Simulation summary

Compound  Symmetry  System  Functional  Remark  Highest zone-center phonon [cm⁻¹]  observed
Ni2AsBr  P-4m2  -  WC  without LO-TO splitting  331  -
titanium orthosilicate  #5  -  MACE-MPA-0 (machine-learned potential)  without LO-TO splitting  1092  -
BiAuNiSn  #156  -  GGA-PBE  without LO-TO splitting  182  -
ordered W0.5Mo0.5O3  #139  -  SevenNet-l3i5 (machine-learned potential)  without LO-TO splitting  973  -
PtNi3SiGe3  #6  -  MACE-MPA-0 (machine-learned potential)  without LO-TO splitting  293  -
AgCuHgI4  #16  under biaxial strain of +0.8% in the (100) plane  GGA-PBE  without LO-TO splitting  128  -
Pb2Zr2SSe5  Amm2  -  SevenNet-l3i5 (machine-learned potential)  without LO-TO splitting  364  -
Ag2PdSnO4  #119  -  SevenNet-l3i5 (machine-learned potential)  without LO-TO splitting  524  -
CsCl-type cesium iodide  -  -  r²SCAN  without LO-TO splitting  58  highest zone-centre phonon 63.7 cm⁻¹ (give or take 1.7)
ordered PtNiGe0.5Si1.5  #6  -  PET-OMat-S (machine-learned potential)  without LO-TO splitting  394  -
L12 Pt3Ag  -  under biaxial strain of +1.5% in the (110) plane  PET-OMat-S (machine-learned potential)  without LO-TO splitting  189  -
ordered In0.75Ga0.25P  #217  -  PET-MAD-S 1.6 (machine-learned potential)  without LO-TO splitting  315  -